DFT results

Crystal & Symmetry & System & experiment & Theory & Remark & Result \\
\hline
CoZrN2Cl & F222 & biaxial ε∥ = +2.4%, (001) plane & - & PBEsol & - & d_max from Co to its first coordination shell 1.774 angstrom; out-of-plane strain normal to (001) -2.251 % \\
GeInSbTe4 & R3m & - & - & rev-vdW-DF2 & - & volume 31.0 A^3/atom \\
Co3In2S2 & R-3m & - & a = 5.318, c = 13.665 Å (295 K, powder neutron diffraction) & PBEsol & - & length of lattice vector a 5.240 angstrom; cell length c 13.38 angstrom; crystallographic density Dx 7.370 g/cm3; average nearest-neighbour interatomic distance 2.284 angstrom; minimum first-shell coordination distance d_min of In 2.620 angstrom; d_max from In to its first coordination shell 2.694 angstrom \\
Ba2Sb2O5 & P21/c & - & - & PBE & - & mean Sb-site bond distance (CN = 4) 2.144 angstrom \\
WMoN2 & P-3m1 & uniaxially strained by -1.5% along [1-100] & - & PET-OMat-S (machine-learned potential) & - & ΔE vs. the undeformed cell 3.508 meV per atom; uniaxial stress (+ tensile, − compressive) -7.130 GPa \\
T1-phase NaNbO3 & Cmcm & -1.5% biaxial strain in the (001) plane & - & SevenNet-0 (machine-learned potential) & - & ΔE vs. the undeformed cell 4.398 meV per atom; average in-plane stress (σxx + σyy)/2 (tensile > 0) -3.812 GPa \\
PbSi4Ge5 & I-4m2 & - & - & PBE & - & volume 23.9 A^3/atom \\
HgZn3Te4 & P3m1 & - & - & SevenNet-l3i5+D3(BJ) (machine-learned potential) & without LO-TO splitting & highest-frequency Γ mode without LO–TO splitting 181 cm-1 \\
RbBiO2 & C2/c & - & - & MACE-MPA-0 (machine-learned potential) & - & volume 23.3 A^3/atom \\
WMo3Te8 & Imm2 & biaxial ε∥ = -1%, (010) plane & - & PBE & doubtful & conduction-band effective mass 0.45 m_e \\
TaSi7C8 & R3m & - & - & GFN1-xTB (tight binding) & doubtful: the average over energy may be far from the value at the Fermi level itself, and can even change the other way & average DOS within approximately ±0.4 eV of the Fermi level 0.153 states/eV per atom \\
WS3 & P6/mmm & - & - & PBE+D3(BJ) & - & average DOS within approximately ±0.4 eV of the Fermi level 0.536 states/eV per atom \\
MoWS4 & - & 2D form & - & HSE06 & - & calculated E_gap 2.37 eV \\
Ba2ZrTiO6 & Pmm2 & under biaxial strain of -3% in the (001) plane, other dimensions fixed & - & PBEsol & - & average in-plane stress (σxx + σyy)/2 (tensile > 0) -14.31 GPa \\
NbSiC2 & R3m & +1.5% uniaxial strain along [1-100], other dimensions held & - & PBEsol & - & average DOS within approximately ±0.2 eV of the Fermi level 0.447 states/eV per atom; mean Fermi speed 3.462 10⁵ m/s; ΔE vs. the undeformed cell 2.667 meV per atom; uniaxial stress (+ tensile, − compressive) 5.526 GPa \\
KNi2Se2 & I4/mmm & - & - & PBEsol & - & average DOS within approximately ±0.2 eV of the Fermi level 1.070 states/eV per atom; unscreened plasma energy averaged over polarisation directions 3.327 eV; in-plane Drude plasma frequency 3.708 eV; c-axis Drude plasma frequency 2.390 eV; bulk resistivity × MFP, directional mean 13.07 10⁻¹⁶ Ω m²; (ρλ)_ab 10.22 10⁻¹⁶ Ω m² \\
MoAl2 & P4/mmm & biaxial ε∥ = -0.75%, (001) plane & - & PBE & - & volume 18.9 A^3/atom \\
Sr2HfPbO6 & P4/mmm & external pressure of 6 GPa & - & PBEsol & - & isotropic shear modulus μ (Hill approximation) 87.28 GPa; VRH Young's modulus 225.1 GPa; single-crystal elastic constant C11 290.9 GPa; single-crystal elastic constant C12 155.5 GPa; single-crystal elastic constant C13 88.87 GPa \\
CoNi2Si6 & Immm & +1.5% biaxial strain in the (001) plane & - & RPBE & doubtful: it includes the strain energy of another functional's geometry & ΔE vs. the undeformed cell -7.248 meV per atom \\
SiSb2 & Pa-3 & - & - & PET-OMAD-S (machine-learned potential) & - & volume 24.3 A^3/atom \\
GeSi5N8 & R-3m & +1.6% biaxial strain in the (0001) plane & - & PBE & - & length of lattice vector a 5.650 angstrom; cell length c 13.64 angstrom; crystallographic density Dx 4.295 g/cm3; average nearest-neighbour interatomic distance 1.847 angstrom; minimum first-shell coordination distance d_min of Ge 1.981 angstrom; d_max from Ge to its first coordination shell 1.981 angstrom \\
Mn2SeSO8 & Amm2 & AFM stacking of FM (100) layers & - & PBEsol & - & highest spin moment of any atom 4.721 Bohr magnetons; energy relative to the FM-initialized state -49.24 meV per Mn atom \\
NbSi5C6 & P3m1 & on the lattice of GeSi5C6 & - & PBE & - & average DOS within approximately ±0.4 eV of the Fermi level 0.192 states/eV per atom \\
cubic SrSnO3 & Pm-3m & - & - & LDA (VWN) & - & conduction-band effective mass 0.20 m_e \\